{"compound": "Cd1 Pb1 S4 Si1", "space_group": "Pnma, no. 62", "method": "r2SCAN+rVV10", "elastic shear modulus [GPa]": 14, "modulus of elasticity [GPa]": 37}
{"compound": "Ce1 Hf7 O16", "space_group": "C2, no. 5", "method": "r2SCAN", "bulk modulus B [GPa]": 157}
{"compound": "Al6 O12 Te1", "space_group": "R-3, no. 148", "method": "r2SCAN", "volume per atom [Å³ per atom]": 8.9}
{"compound": "Mg8Cu8GaSn7", "space_group": "F-43m", "method": "r2SCAN, from the optical spectrum", "Drude plasma frequency [eV]": 6.18}
{"compound": "Cu1 O2 Pt1", "space_group": "Pmmm, no. 47", "method": "r2SCAN+U", "net magnetic moment μ [Bohr magnetons per atom]": 0.17}
{"compound": "CoNiGe4", "space_group": "P4/mmm", "method": "r2SCAN", "elastic shear modulus [GPa]": 47, "modulus of elasticity [GPa]": 127}
{"compound": "ZrMo2O8", "space_group": "C2/m", "method": "HSE06", "calculated E_gap [eV]": 4.23}
{"compound": "TlYTe4", "space_group": "P4/nbm", "method": "r2SCAN+rVV10, without spin-orbit coupling, at 300 K", "DOS effective mass of electrons mde [mₑ]": 1.09, "valence-band DOS effective mass [mₑ]": 1.05}
{"compound": "As1 Cr1 Ge1 O6", "space_group": "P42nm, no. 102", "system": "temperature: 300", "method": "r2SCAN+U", "r2SCAN+U BTE 4ph share of heat-carrying phonon scattering at T = 300 K [%]": 2.8, "phonon mean free path at 50% cumulative lattice thermal conductivity at 300 K (BTE, r2SCAN+U) [nm]": 100.3, "gain in phonon thermal conductivity at 300 K with a single isotope per element (r2SCAN with a Hubbard U) [%]": 2.7}
{"compound": "chalcopyrite MgSiAs2", "space_group": "I-42d, no. 122", "method": "G0W0 with spin-orbit coupling", "calculated E_gap [eV]": 2.08, "experimental value": "optical gap = 1.83 eV (at an unstated temperature)"}
{"compound": "C1 O1 Y3", "space_group": "C2, no. 5", "method": "r2SCAN", "volume per atom [Å³ per atom]": 18.8}
{"compound": "CdTa2O6", "space_group": "R3", "method": "r2SCANh", "εs": 99.7}
{"compound": "Hg2 Ni3 O8", "space_group": "C2/m, no. 12", "method": "r2SCAN+U", "bulk modulus B [GPa]": 154}
{"compound": "Ba3 N1 Te1", "space_group": "Pm-3m, no. 221", "method": "r2SCAN+rVV10", "smallest principal value of ħω_p [eV]": 3.47, "intermediate principal plasma energy normalized to the largest": 1, "solar absorptivity of a planar surface [%]": 65, "luminous transmittance in daylight (200 nm film) [%]": 12, "−Re(ε)/Im(ε) at a wavelength of 555 nm": 0.00, "optical reflectance for 555 nm light [%]": 7}
{"compound": "Hg1 O8 Sm1 W2", "space_group": "P-1, no. 2", "system": "(011) slab", "method": "r2SCAN+rVV10", "surface formation energy [J/m^2]": 0.56}
{"compound": "B1 Be1 C1 Zr1", "space_group": "P-3m1, no. 164", "method": "r2SCAN", "mass per unit volume [g/cc]": 5.24, "decomposition energy (negative if stable) [meV per atom]": 86, "cohesive energy [eV per atom]": 6.50, "electronic DOS g(EF) [per eV per atom]": 0.25}
{"compound": "KDy2CuO4", "space_group": "P2/m", "method": "r2SCAN+U", "elastic shear modulus [GPa]": 46, "modulus of elasticity [GPa]": 118}
{"compound": "C1 Sc1", "space_group": "Pmmn, no. 59", "method": "PBEsol", "bulk modulus B [GPa]": 159}
{"compound": "C1 F6 O1", "space_group": "P21, no. 4", "method": "BSE on r2SCAN", "O K-edge linear dichroism [Mb]": 13.46, "energy of the first O K-edge peak below the conduction band minimum (BSE) [eV]": 10}
{"compound": "Ga1 In2 Ni2 O8 Sn1", "space_group": "Cm, no. 8", "method": "r2SCAN", "calculated E_gap [eV]": 0.00}
{"compound": "RbRaYWO6", "space_group": "F-43m", "system": "temperature: 900, bands: hse06, carriers: electrons, doping: 19", "method": "strained cells' stresses (r2SCAN)", "AMSET input longitudinal modulus [GPa]": 256}
{"compound": "LiGe", "space_group": "P4/mmm", "method": "the RPA on formation and cohesion (on r2SCAN's orbitals)", "RPA formation energy [eV per atom]": -0.22, "cohesive energy E_coh from ACFDT-RPA [eV per atom]": 2.86}
{"compound": "Cu1 O4 Pd3", "space_group": "Pmna, no. 53", "method": "r2SCAN+rVV10", "mass per unit volume [g/cc]": 7.79, "decomposition energy (negative if stable) [meV per atom]": 2, "cohesive energy [eV per atom]": 4.27}
{"compound": "TiP-type HfAs", "space_group": "P63/mmc", "system": "spin-orbit: if heavy", "method": "the bands' velocities (r2SCAN, with PBEsol's spin-orbit correction)", "Drude plasma frequency calculated with r2SCAN [eV]": 2.65}